Formula & Symmetry & Case & measured & Theory & Remark & Result \\
\hline
Cu2In & P4/nmm & - & - & PBEsol & - & V/N 15 Å³/atom \\
AuCuBaF₆ & C2 & - & - & r2SCAN+D3(BJ) & - & ΔE_f -2.3 eV atom⁻¹ \\
ordered MgS₀.₂₅Se₀.₇₅ & Pm3̄m & -1.5% [001] uniaxial strain & - & PBEsol & - & static ε_r 19 \\
Rb2ScO6Cl & Fm-3m & - & - & HSE06 & - & V/N 12 Å³/atom \\
Mg₂CaH₆ & P4/mmm & ε_biax = +1.6% in the (110) plane & - & r2SCAN+D3(BJ)-ATM & - & total energy per atom referenced to zero strain 2.027 meV per atom; direction-averaged in-plane stress σ_ip (positive for tension) 1.717 GPa \\
AuNbTi & P3̄m1 & - & - & PET-OMAD-S (machine-learned potential) & - & compression modulus 155 GPa \\
AuAgTe₂ & P3m1 & - & - & HSE06 & - & V/N 30 Å³/atom \\
Ga₂CuAgTe₃S & Cm & - & - & PET-MAD-S 1.6+D3(BJ) (machine-learned potential) & - & lowest Γ-point phonon frequency excluding acoustic modes (imaginary reported as negative) 46.64 1/cm \\
SnCoLa₂ & R3m & - & - & r2SCAN & - & D(E) averaged from about 0.2 eV below to about 0.2 eV above E_F 0.899 states/eV per atom; avg. Fermi velocity v_F 2.343 10⁵ m/s \\
HfTi2Hg3 & P4/mmm & - & - & PBEsol & - & D(E) averaged from about 0.2 eV below to about 0.2 eV above E_F 0.796 states/eV per atom; VRH shear modulus G 38.22 GPa; E_VRH 104.2 GPa; second-order elastic constant C11 145.1 GPa; second-order elastic constant C12 111.7 GPa; second-order elastic constant C13 122.0 GPa \\
3R-WS2 & R3m & at 0.5 GPa & WS2 (P63/mmc): highest zone-centre phonon = 438 cm⁻¹ (at 300 K, by infrared reflectance, on a pressed pellet) & rev-vdW-DF2 & without LO-TO splitting & highest-frequency Γ mode without LO–TO splitting 426 1/cm \\
BAl₃N₂P₂ & P3m1 & - & - & MACE-MPA-0 (machine-learned potential) & - & ΔE_f -0.4 eV atom⁻¹ \\